Calculated properties

crystal	symmetry	system	theory	remark	result	lab value
SnPt3Te8	P2/m	-4.5% biaxial strain in the (010) plane	DFT (PBEsol)	doubtful: it relaxed to a cell whose proportions differ from the given one's by over 8%	density of states within about 0.4 eV of the Fermi level 0.374 states/eV per atom; energy relative to the unstrained cell 43.28 meV/atom; mean in-plane stress, positive in tension -6.702 GPa	-
trigonal Zn2Al3	P-3m1	-	DFT (PBEsol)	-	calculated band gap 0.00 eV	-
cubic HfNi4Au	F-43m	-	DFT (r2SCAN)	-	bulk modulus 211 GPa	-
orthorhombic SbNO2F6	Cmmm	-	rev-vdW-DF2	-	calculated band gap 3.28 eV	-
CuAu-ordered copper gallium sulfide	-	-	WC	-	volume 18.6 Å³/atom	CuGaS2 (I-42d): volume 18.72 Å³/atom (diffraction)
tetragonal K2HgSiTe4	I-42m	under uniaxial strain of +1.5% in the [001] direction	hybrid DFT (HSE06)	-	calculated smallest direct gap 1.704 eV; energy relative to the unstrained cell 1.152 meV/atom; uniaxial stress, positive in tension 0.752 GPa	-
tetragonal potassium manganese fluoride	I4/mcm	-	hybrid DFT (HSE06)	not the ground state	net magnetic moment 1.00 μB/atom	-
BaLaNSe	Pca21	-	DFT (LDA)	-	calculated smallest direct gap 1.079 eV	-
Lu3CuO6	P-1	+1.5% uniaxial strain along [010]	DFT (r2SCAN)	-	lattice constant a 3.454 Å; lattice constant b 5.411 Å; lattice constant c 6.780 Å; density 9.184 g/cm³; mean distance to the nearest neighbour 2.027 Å; shortest distance from Cu to its first shell of neighbours 1.845 Å	-
Mn2CoAl	F-43m	-	MACE-MPA-0 (machine-learned potential)	-	volume 11.7 Å³/atom	-
monoclinic NiPtIn3	P2/m	fixed PtAuIn3 cell	DFT (r2SCAN)	-	density of states within about 0.2 eV of the Fermi level 0.339 states/eV per atom	-
monoclinic Ni4AgSn	C2/m	-	SevenNet-0 (machine-learned potential)	-	volume 13.6 Å³/atom	-
In2Ga5N7	R3m	-	DFT (PBEsol)	-	calculated smallest direct gap 0.232 eV	-
orthorhombic SrAuO2	Cmmm	-	SevenNet-0 (machine-learned potential)	-	formation energy -1.50 eV/atom	-
monoclinic yttrium oxide	-	(010) biaxial strain, ε = +3%	DFT (r2SCAN)	-	calculated smallest direct gap 4.693 eV	unstrained Y2O3 (cubic, Ia-3): band gap 5.6 eV
triclinic Y3LuS4Te2	P-1	P-1 ordered phase, 36% dissimilar pairs	DFT (PBEsol)	-	energy relative to the C2 order -0.132 meV/atom	-